First-principles data

HSE12s run on orthorhombic W₂IrNi (No. 25) finished: volume = 13.9 Å³ per atom
SCAN run on cubic ZrAgIn (No. 216) finished: volume = 22.2 Å³ per atom
PET-MAD-S 1.6 (machine-learned potential) run on K2Li2ThO4 (C2/m), -1.5% biaxial strain in the (001) plane finished: volume = 15.7 Å³ per atom
HSE06 run on L12 MnNi3 (Pm-3m), +2% uniaxial strain along [110] finished: volume = 11.7 Å³ per atom [lab value: unstrained MnNi3 (Pm-3m): volume = 11.60 Å³/atom (diffraction)]
HISS run on Mo3AlGa2Sb3 (Fmm2) finished: volume = 16.7 Å³ per atom
PET-OMat-S (machine-learned potential) run on tetragonal ZrZnGa₂ (No. 123) finished: volume = 16.9 Å³ per atom
HISS run on tetragonal Zr₂SiGeO₈ (No. 119) finished: volume = 11.2 Å³ per atom
r²SCAN run on monoclinic La₂Pt₂Mg (No. 12) finished: volume = 23.9 Å³ per atom
PBEsol run on orthorhombic Cu₂HgSnSe₂Te₂ (No. 42) finished: volume = 26.8 Å³ per atom
LDA run on trigonal ZrTiGeS₆ (No. 156) finished: volume = 18.7 Å³ per atom
SevenNet-0 (machine-learned potential) run on orthorhombic YIn₂AlN₄ (No. 65) finished: volume = 12.3 Å³ per atom
r²SCAN run on hexagonal NbMoPt₆ (No. 187) finished: volume = 15.5 Å³ per atom
r²SCAN run on monoclinic Mg₂HfTiN₄ (No. 10), +1.5% uniaxial strain along [001] finished: volume = 10.6 Å³ per atom
r²SCAN run on monoclinic Hg₃STeSe (No. 9) finished: volume = 30.1 Å³ per atom
r²SCAN run on monoclinic Ta₂CuAgAl₂ (No. 12) finished: volume = 15.3 Å³ per atom
HISS run on Ag5Sn (P2/m) finished: volume = 18.5 Å³ per atom
PBEsol run on tetragonal IrCu₈ (No. 139), -1.5% uniaxial strain along [110] finished: volume = 11.7 Å³ per atom
r²SCAN run on tetragonal Cu₂AlBSe₄ (No. 82), -3% uniaxial strain along [001] finished: volume = 19.1 Å³ per atom
r²SCAN-L run on tetragonal WZrTa₂Ge₂ (No. 107) finished: volume = 17.7 Å³ per atom
PBEsol run on cubic CdBi₃N (No. 221) finished: volume = 23.9 Å³ per atom
r²SCAN run on Ga3AlPAs3 (Pmm2), +0.5% biaxial strain in the (001) plane finished: volume = 22.3 Å³ per atom
PBEsol run on PtCu2Al4 (Cmmm) finished: volume = 14.5 Å³ per atom
PBEsol run on CdZn2S3 (Cc), at 2 GPa finished: volume = 20.3 Å³ per atom
r²SCAN run on trigonal Sn₂GeC₉ (No. 156) finished: volume = 9.7 Å³ per atom
PET-OMAD-S (machine-learned potential) run on stannite Cu2HgGeS4 (I-42m) finished: volume = 19.4 Å³ per atom [lab value: volume = 19.84 Å³/atom (diffraction)]
LDA run on PbF2 (Fm-3m) finished: volume = 16.3 Å³ per atom [lab value: volume = 17.38 Å³/atom (diffraction)]
PBEsol run on tetragonal FeCd₂Ag (No. 123), +3% biaxial strain in the (001) plane finished: volume = 16.8 Å³ per atom
r²SCAN run on monoclinic Mn₅Al₂ (No. 12), at 6 GPa finished: volume = 10.9 Å³ per atom
PET-OMAD-S+D3(BJ) (machine-learned potential) run on stishovite (SiO₂) (No. 136), -1% uniaxial strain along [100] finished: volume = 7.7 Å³ per atom [lab value: unstrained SiO2 (P42/mnm): volume = 7.75 Å³/atom (diffraction)]
r²SCANh run on NiPtF6 (R-3) finished: volume = 11.9 Å³ per atom [lab value: volume = 12.00 Å³/atom (diffraction)]
MS-B86bl run on trigonal ZrSi₂Ge₃ (No. 156) (remark: doubtful: the cell isn't fully relaxed) finished: volume = 23.9 Å³ per atom
r²SCAN+D3(BJ) run on rhombohedral MgGa₂SnO₆ (No. 146) finished: volume = 10.3 Å³ per atom